Computed values

sodium strontium bismuth oxide (Na3SrBiO5) (space group No. 2) | DFT (r2SCAN) | calculated E_gap 1.87 eV
cobalt neptunium telluride (CoNpTe) (space group No. 216) | r²SCAN+rVV10 | largest site-resolved magnetic moment 3.42 μB | magnetisation μ0M 0.00 T | energy of the lowest non-ferromagnetic order relative to the ferromagnetic state -14 meV per magnetic atom
RaHfF6 (space group P3m1) | PBE0 | net magnetic moment μ 0.00 μ_B/atom
Si2O3(SO4) (space group No. 5) | r²SCAN0 | net magnetic moment μ 0.00 μ_B/atom
AlVO4 (space group I-4) | r²SCAN+U | calculated minimum direct energy gap 3.98 eV
chromium vanadium chloride (CrVCl4) (space group No. 15) | r²SCAN+U+rVV10 | largest altermagnetic splitting between spin-up and spin-down bands 0.15 eV | average AM spin splitting 0.025 eV | energy gain of the most stable altermagnetic configuration over the lowest non-altermagnetic one 5.4 meV per magnetic atom
Ba2VSi2O7Br (space group No. 100) | r²SCAN+U | modulus of elasticity in shear 55 GPa | modulus of elasticity 140 GPa
Sr-La-Al compound SrLaAl4 (space group No. 216) | DFT (r2SCAN) | net magnetic moment μ 0.00 μ_B/atom
potassium cobalt oxide (K6Co4O11) (space group No. 12) | r²SCAN+U | modulus of elasticity in shear 18 GPa | modulus of elasticity 46 GPa
strontium scandium ruthenium oxide (Sr2ScRuO6) (space group No. 14) | DFT-PBE | largest site-resolved magnetic moment 1.41 μB | magnetisation μ0M 0.00 T | energy of the lowest non-ferromagnetic order relative to the ferromagnetic state -93 meV per magnetic atom [experimental value: ordered moment 1.97 μB (for Ru, 3 K, neutron powder diffraction)]
fluorite-type SrCl2 (space group Fm-3m) | r²SCAN0 | enthalpy of formation -2.90 eV atom⁻¹ [experimental value: formation enthalpy -828.85 kJ/mol, or -2.8635 eV/atom (alpha, single crystal, 298.15 K, solution calorimetry)]
NaRh2O4H (space group No. 164) | DFT-PBEsol | net magnetic moment μ 0.00 μ_B/atom
indium gallium selenide (InGaSe3) (space group No. 160) | r²SCAN+rVV10 | mass fraction released as Se in the first step 18.7 %
magnesium tantalum oxide (Mg3Ta6O11) (space group No. 164) | DFT (r2SCAN) | calculated E_gap 0.67 eV
sodium calcium manganese oxide (NaCaMnO4) (space group No. 74) | r²SCAN+U | enthalpy of formation -2.08 eV atom⁻¹
Cs2HfI6 (space group Fm-3m) | DFT (r2SCAN) | calculated E_gap 2.51 eV